First-principles data

At the HISS level, Pt substituting for Cd in stannite Cu2CdSnS4 (I-42m) (1 in 4) (remark: doubtful) shows a net μ_spin per cell of 2 μ_B.

At the GGA-PBEsol level, a (010) slab of CaInBr3 (about 14 Å thick, with silver in place of the outermost indium) shows an ionisation energy of 6.08 eV.

At the GGA-PBEsol level, a neutral vacancy on the Pt sublattice in TiPt (No. 123) (Ti-rich limit, 32-atom supercell) shows a formation energy E_f of 1.72 eV.

According to r²SCAN, Zr2VNi3 (No. 166) has a length of lattice vector a of 5.037 angstrom and a cell parameter along the c axis of 11.87 angstrom.

At the LDA level, CaRuO3 (No. 182) shows a volume per atom of 12.7 Å³ per atom. Experimentally, CaRuO3 (Pnma) has a volume of 11.29 Å³/atom (diffraction).

At the optPBE-vdW level, a (100)-oriented surface of Gd2CuO4 (No. 139) (7.7 Å thin film) shows a D(E) averaged from about 0.2 eV below to about 0.2 eV above EF of 0.384 states/eV per atom, a spin polarization ratio near the Fermi energy of 12.13 % and a largest single-site spin moment (m_max) of 6.757 μ_B.

At the r2SCAN+rVV10 level, Au substituting for Sn (3-fold site) in Sn3O4 (P21/c) (1 in 12) shows a theoretical largest spacing between adjacent energy levels near the Fermi level of 0.433 eV and a theoretical energy gap between occupied and unoccupied states of 0.000 eV. Measurements on Sn3O4 (P21/c) find a band gap of 2.46 eV (powder, nanostructure, UV-vis diffuse reflectance).

According to r²SCAN, Sn at the Zr position (next to 2 C and 4 N) in Hf3Zr3CN3 (No. 1) (1 out of 9) has a length of lattice vector a of 3.275 angstrom, a cell length b of 5.730 angstrom, an average bond length at the dopant site (6 nearest neighbors) of 2.548 angstrom and a lattice volume change on a per-atom basis of 2.002 %.

At the WC level, a (10-10)-oriented surface of Cd2ZnSe3 (No. 157) (12.6 Å thin film) (remark: doubtful: it includes the strain energy of another functional's geometry) shows a surface formation energy of 0.36 J m⁻².

According to HSE, Ag substituting for Cu in AuCuGa2O4 (P-6m2) (1 in 4) has a ΔE_sub of 0.79 eV.

According to optPBE-vdW, a (11-20)-oriented surface of Ti2SnO6 (No. 162) (10.0 Å thin film) has an E_vac − E_CBM of 5.30 eV.

At the rev-vdW-DF2 level, Bi at the Sb position (next to 4 Ca and 8 Sb) in CaSb2 (No. 70) (1 out of 16) (remark: doubtful) shows a D(E) averaged from about 0.4 eV below to about 0.4 eV above EF of 0.310 states/eV per atom.

At the r²SCAN level, Co at the Sn position in Ti2Sn (No. 194) (1 out of 12) shows a D(E) averaged from about 0.4 eV below to about 0.4 eV above EF of 0.922 states/eV per atom.

At the r2SCAN+D3(BJ) level, Sb at the S position (site 2 of 4) in Hf3SnS4Se4 (No. 156) (1 out of 12) (remark: doubtful) shows a net μ_spin per cell of 0.117 μ_B and a largest single-site spin moment (m_max) of 0.031 μ_B.

At the DD-RSH-CAM level, zinc-blende ScN shows a photon energy at which the absorption coefficient reaches 10 μm⁻¹ of 4.225 eV, a reflectivity at 589 nm of 17.04 %, a refractive index n (λ = 589 nm) of 2.406, a k at 589 nm of 0.000, a refractive index n (λ = 193 nm) of 3.248 and a k at 193 nm of 1.119. Measurements on ScN (Fm-3m) find a refractive index of 2.46.

According to r²SCAN, a (0001)-oriented surface of IrAl3 (No. 194) (15.5 Å thin film) has a vacuum work function of 3.74 eV.